First-principles data

Q: What does SevenNet-l3i5 (machine-learned potential) give for NiCoPd$_{2}$Si$_{4}$ (P4mm, #99) (1 + 1 superlattice)?
A: The ΔE$_{f}$ is -0.35 eV atom⁻¹.

Q: What does WC give for ordered ScGa$_{0.5}$Al$_{0.5}$O$_{3}$ (R3, #146)?
A: The effective mass of electrons is 0.66 m_e.

Task: estimate the PBE result for alpha-Co (P6$_{3}$/mmc, #194).
Answer: total magnetic moment per atom 1.63 Bohr magnetons per atom
When it is measured, the saturation moment per atom is 1.716 μB.

Q: What does PBEsol give for NiCoFe$_{2}$B$_{4}$ (Pmm2, #25) (1 + 1 superlattice) (remark: doubtful: the average over energy may be far from the value at the Fermi level itself, and can even change the other way)?
A: The electronic density of states near the Fermi level (within about 0.4 eV) is 0.509 states/eV per atom and the near-E$_{F}$ spin polarization is -10.47 %.

Task: estimate the r2SCAN result for 2H-WSe$_{2}$.
Answer: orientationally averaged effective hole mass (harmonic average) 0.776 m_e
Measurements on WSe2 (single layer, P63/mmc) find a hole mass of 0.54 m_e (monolayer, film, ARPES).

Q: What does LDA give for PdPtGe$_{2}$ (Pmc2$_{1}$, #26)?
A: The ΔE$_{f}$ is -0.46 eV atom⁻¹.

Task: estimate the PBE result for Fe$_{2}$PtNi (P4/mmm, #123) (4 + 4 superlattice).
Answer: ΔE$_{f}$ -0.12 eV atom⁻¹

Task: estimate the rSCAN result for a 2D form of NbSSe (remark: doubtful: it includes the strain energy of another functional's geometry).
Answer: ΔE$_{f}$ -1.10 eV atom⁻¹